{"formula": "CoPtNi2Si4", "sg": "Pm", "case": "-0.8% uniaxial deformation along [100]", "xc": "optB88-vdW", "density of states N(E) averaged over approximately E_F ± 0.2 eV [states/eV per atom]": 0.287}
{"formula": "ordered PbSe0.75Te0.25", "sg": "C2/m", "case": "biaxial ε_∥ = +1.5%, (100) plane", "xc": "GFN1-xTB (tight binding)", "V/N [Å3/atom]": 27.1}
{"formula": "ordered Mg0.25Zn0.75O", "sg": "Pm-3m", "xc": "MS2", "calculated smallest valence-to-conduction band gap at the same k-point [eV]": 2.715, "observed": "Mg0.25Zn0.75O (alloy, P63mc): band gap = 3.83 eV (film, optical absorption)"}
{"formula": "MnNiP", "sg": "P-62m", "xc": "DFT-LDA", "net magnetization [μB/atom]": 0.67}